LTO La2NiO4 by HSE06 (remark: doubtful: the run may have ended in a false, metastable or unconverged electronic or spin state) => magnetic moment 0.08 μB per atom
ScAuSn (space group Pnma) by HSEsol => N(E) within ~0.4 eV of E_F 0.439 states/eV per atom
AgMg5 (space group I4/mcm) by PBEsol => density ρ 2.856 g cm⁻³, mean NN distance 2.851 angstrom, cell length a 6.850 angstrom, unit-cell parameter c 11.37 angstrom, avg. 1NN shell distance (Mg site) 3.062 angstrom
TaMoCo4 (space group P-3m1) by PET-OMat-S (machine-learned potential) => C44 87.12 GPa, ν_VRH 0.287, speed of sound (longitudinal, polycrystalline) 5.503 km/s, transverse elastic wave velocity in the polycrystal 3.008 km/s, θ_D from the mean sound velocity 432.2 K
C15 TaCo2 (space group Fd-3m) by r²SCAN => ΔH_f -0.12 eV atom⁻¹
C3H5N9 (space group P-1), +2% biaxial strain in the (001) plane, other dimensions held by HSE06+D3 => calculated lowest direct bandgap 4.880 eV, strain energy E_s 0.642 meV/atom, average in-plane stress (tensile positive) 1.013 GPa
UPd2Ga2 (space group I4/mmm) by MACE-MPA-0 (machine-learned potential) => K_0 98 GPa
titanium nitride bromide (space group R-3m) by LDA => volume per atom 15.4 A^3/atom [experiment: TiNBr (Pmmn): volume = 18.26 Å³/atom (diffraction)]